formula	space group	case	method	result	expt.
GaInAg$_2$SSe$_3$	P1, #1	-	r2SCANh	theoretical smallest direct gap 1.395 eV	-
GaAgSSe	I2$_1$2$_1$2$_1$, #24	-	HISS	theoretical smallest direct gap 2.436 eV	GaAgSSe (alloy, I-42d): band gap 2.33 eV (nanostructure, UV-vis absorption edge extrapolation)
Bi$_3$AsSe$_6$	R3m, #160	(0001) plane strained biaxially by +1%	r2SCAN+D3(BJ)	theoretical smallest direct gap 0.301 eV	-
NbHfScO$_6$	P$\bar{3}$1c, #163	-	DD-RSH-CAM	theoretical smallest direct gap 6.082 eV	-
Ga$_5$P$_3$Sb$_2$	R3m, #160	(11$\bar{2}$0) plane strained biaxially by +2%	HISS	theoretical smallest direct gap 0.391 eV; energy relative to the unstrained cell 10.29 meV/atom; mean in-plane stress, positive in tension 3.450 GPa	-
tetragonal SrHfO3	I4/mcm	+2% biaxial strain in the (001) plane	DFT-PBEsol	theoretical smallest direct gap 4.087 eV	SrHfO3 (Pnma): band gap 6.1 eV (film, spectroscopic ellipsometry)
AlIn$_2$AsSb$_2$	P3m1, #156	(0001) plane strained biaxially by +2%	DFT-HSE06	theoretical smallest direct gap 0.199 eV; energy relative to the unstrained cell 8.090 meV/atom; mean in-plane stress, positive in tension 2.044 GPa	-
10H-zinc(II) sulfide	P6$_3$mc, #186	(11$\bar{2}$0) plane strained biaxially by -0.75%	DFT-PBEsol	theoretical smallest direct gap 2.117 eV	unstrained ZnS (sphalerite, F-43m): band gap 3.6 eV